| formula | symmetry | system | experimental value | method | result |
|---|---|---|---|---|---|
| Ag3MoO3F3 | R3 | - | - | AFQMC on cohesion (against r²SCAN) | AFQMC correction to E_coh -0.04 eV/atom |
| Pt2CuSn | I4/mmm | - | - | DFT-r2SCAN | net magnetic moment μ 0.00 μB/atom |
| perovskite CaMoO3 | - | - | volume = 11.84 Å³/atom (diffraction) | r²SCAN+U | atomic volume 12.0 Å3/atom |
| Ti2NbSi2 | P4/mbm | - | - | DFT-r2SCAN | net magnetic moment μ 0.00 μB/atom |
| Fe4Ni5 | I4/mmm | (301) facet | - | DFT-r2SCAN | vacuum work function 4.92 eV |
| CaMg7Si8O24 | P1 | - | - | DFT-r2SCAN | atomic volume 10.7 Å3/atom |
| Li2GeO3 | Cmc21 | - | - | derived from r²SCAN and from the RPA on the volume (on r²SCAN's orbitals) | RPA-induced shrinkage 0.2 % |
| Bi2CuO4 | P4/ncc | - | density = 8.56 g/cm³ | r²SCAN+U | crystal density 8.57 g/cc; energy above the convex hull of competing phases -29 meV/atom |